{"formula": "orthorhombic Ba2Pd3Ga", "sg": "Pmm2, no. 25", "xc": "HSE06", "ΘD (elastic) [K]": 171.4}
{"formula": "cubic NiCuTe", "sg": "F-43m, no. 216", "case": "-3% isotropic strain within the (001) plane", "xc": "PBEsol", "atomic volume [Å³/atom]": 16.0}
{"formula": "cubic Ti3AlB", "sg": "Pm-3m, no. 221", "xc": "HSE06", "DOS within ~0.2 eV of EF [states/eV per atom]": 0.419}
{"formula": "tetragonal Sc2Zr2Cd", "sg": "I4/mmm, no. 139", "xc": "r2SCAN", "density ρ [g/cc]": 5.585, "average nearest-neighbor distance [Å]": 3.134, "cell parameter a [Å]": 3.247, "unit cell dimension c [Å]": 21.70, "mean bond length between the Cd site and its 12 nearest neighbours [Å]": 3.146}
{"formula": "monoclinic PbZn3TeS3", "sg": "Pm, no. 6", "xc": "BEEF-vdW", "highest Gamma-point phonon wavenumber of the calculated cell [cm⁻¹]": 287.4}
{"formula": "tetragonal Ir2Ag", "sg": "I4/mmm, no. 139", "xc": "r2SCAN", "atomic volume [Å³/atom]": 15.3}
{"formula": "tetragonal Mo2Rh", "sg": "I4/mmm, no. 139", "xc": "LDA", "atomic volume [Å³/atom]": 14.5}
{"formula": "trigonal Cu2HfP2", "sg": "P-3m1, no. 164", "case": "at 2 GPa", "xc": "optB88-vdW", "DOS within ~0.2 eV of EF [states/eV per atom]": 0.123}
{"formula": "rhombohedral ordered Ga0.25Al0.75N", "sg": "R-3m, no. 166", "case": "[1-100] axis strained uniaxially by +1.5%", "xc": "r2SCAN", "lowest zone-centre optic mode frequency (negative when imaginary) [cm⁻¹]": 149.5, "mean phonon thermal conductivity κph at a temperature of 300 K [W/(m K)]": 18.37, "κL perpendicular to c at 300 K [W/(m K)]": 21.70, "phonon thermal conductivity along the c-axis at 300 K [W/(m K)]": 11.71, "direction-averaged lattice contribution to the thermal conductivity at 300 K with every element isotopically pure [W/(m K)]": 18.48}
{"formula": "trigonal ScCu2GaO4", "sg": "P-3m1, no. 164", "case": "at 8 GPa", "xc": "PET-OMat-S+D3(BJ) (machine-learned potential)", "atomic volume [Å³/atom]": 11.3}
{"formula": "trigonal Pd2Tl3", "sg": "P-3m1, no. 164", "case": "-1.6% isotropic strain within the (10-10) plane", "xc": "HSE06", "calculated band gap [eV]": 0.00}
{"formula": "orthorhombic Mo2Ru3Ag3", "sg": "Amm2, no. 38", "xc": "AM05", "remark": "doubtful: it includes the strain energy of another functional's geometry", "E_form [eV atom⁻¹]": 0.39}
{"formula": "trigonal ordered Sn0.25Si0.75", "sg": "P-3m1, no. 164", "case": "[0001] axis strained uniaxially by +4.5%", "xc": "WC", "calculated band gap [eV]": 0.00}
{"formula": "rhombohedral ordered MoS0.5SeTe0.5", "sg": "R3m, no. 160", "case": "-1.2% isotropic strain within the (0001) plane", "xc": "r2SCAN+D3(BJ)", "cell parameter a [Å]": 3.285, "unit cell dimension c [Å]": 39.41, "density ρ [g/cc]": 6.892, "average nearest-neighbor distance [Å]": 2.513, "shortest S nearest-neighbour distance [Å]": 2.419, "distance from S to its farthest first-shell neighbor [Å]": 2.419}
{"formula": "orthorhombic Ca2PdCuN2", "sg": "Pmmm, no. 47", "xc": "PBEsol", "remark": "doubtful: it relaxed to a cell whose proportions differ from the given one's by over 8%", "atomic volume [Å³/atom]": 15.5}
{"formula": "tetragonal ordered Sc0.5In0.5N", "sg": "I4_1/amd, no. 141", "case": "+0.75% isotropic strain within the (001) plane", "xc": "HSE06", "calculated band gap [eV]": 2.52}
{"formula": "rhombohedral ordered Mg0.2Hg0.6Zn0.2Te", "sg": "R3m, no. 160", "case": "[11-20] axis strained uniaxially by -1.2%", "xc": "r2SCAN", "lowest zone-centre optic mode frequency (negative when imaginary) [cm⁻¹]": 16.39}
{"formula": "rhombohedral ordered Hg0.25Zn0.75Se0.25Te0.75", "sg": "R3m, no. 160", "case": "at 1 GPa", "xc": "Stillinger-Weber (force field)", "remark": "without LO-TO splitting", "maximum zone-center phonon frequency (no LO-TO splitting) [cm⁻¹]": 307}
{"formula": "orthorhombic FeB2", "sg": "Pmmn, no. 59", "case": "at the lattice parameters of RuB2", "xc": "PBEsol", "remark": "without LO-TO splitting", "maximum zone-center phonon frequency (no LO-TO splitting) [cm⁻¹]": 717}
{"formula": "wurtzite BeTe", "sg": "P63mc", "experimental value": "BeTe (F-43m): highest zone-centre phonon = 461 cm⁻¹ (film, Raman scattering)", "xc": "r2SCAN", "remark": "without LO-TO splitting", "maximum zone-center phonon frequency (no LO-TO splitting) [cm⁻¹]": 502}
{"formula": "Zr3Au", "sg": "Pm-3n", "case": "on the lattice of Ti3Au", "xc": "r2SCAN", "DOS within ~0.2 eV of EF [states/eV per atom]": 0.774}
{"formula": "orthorhombic TiAl", "sg": "Pmma, no. 51", "xc": "TPSS", "DOS within ~0.4 eV of EF [states/eV per atom]": 0.939}
{"formula": "trigonal TaTiN2", "sg": "P321, no. 150", "xc": "PBEsol", "B0 [GPa]": 290}
{"formula": "tetragonal CaCuAl", "sg": "P4/nmm, no. 129", "xc": "AM05", "atomic volume [Å³/atom]": 20.1}
{"formula": "tetragonal BaCuF4", "sg": "P4/mbm, no. 127", "xc": "SevenNet-l3i5 (machine-learned potential)", "lowest zone-centre optic mode frequency (negative when imaginary) [cm⁻¹]": 20.97}
{"formula": "trigonal TiPd2O6", "sg": "P-31m, no. 162", "case": "at the lattice parameters of ZrPd2O6", "xc": "PBEsol", "remark": "doubtful", "mean high-frequency relative permittivity": 16.07, "n_avg (long-wavelength limit, mean over directions)": 4.009}
{"formula": "tetragonal WRu3Al2", "sg": "P4/mmm, no. 123", "case": "-2% isotropic strain within the (100) plane", "xc": "HISS", "atomic volume [Å³/atom]": 13.3}
{"formula": "orthorhombic BaZnTe2O7", "sg": "Ama2, no. 40", "case": "at 2.5 GPa", "experimental value": "BaZnTe2O7 (Ama2): a = 5.55, b = 15.316, c = 7.31 Å (296 K, diffraction, on the paper's own axes)", "xc": "r2SCAN", "cell parameter a [Å]": 5.539, "lattice constant b [Å]": 15.10, "unit cell dimension c [Å]": 7.279, "density ρ [g/cc]": 6.217, "average nearest-neighbor distance [Å]": 1.985, "shortest Ba nearest-neighbour distance [Å]": 2.767}
{"formula": "tetragonal Sr2Sc", "sg": "I4/mmm, no. 139", "xc": "OFR2", "remark": "doubtful", "DOS within ~0.2 eV of EF [states/eV per atom]": 1.713}
{"formula": "Mg6Ti2NbPb3", "sg": "C2/m", "xc": "HSE06", "DOS within ~0.4 eV of EF [states/eV per atom]": 0.443}
{"formula": "trigonal SrCa2P2", "sg": "P-3m1, no. 164", "xc": "AM05", "elastic constant C13 [GPa]": 29.80, "elastic constant C33 [GPa]": 49.77, "elastic constant C44 [GPa]": 35.53, "νH": 0.266, "longitudinal sound speed in the polycrystalline material [km s⁻¹]": 5.199, "transverse elastic wave velocity in the polycrystal [km s⁻¹]": 2.937}
{"formula": "cubic Sr2AgZn", "sg": "Fm-3m, no. 225", "xc": "r2SCAN", "atomic volume [Å³/atom]": 29.5}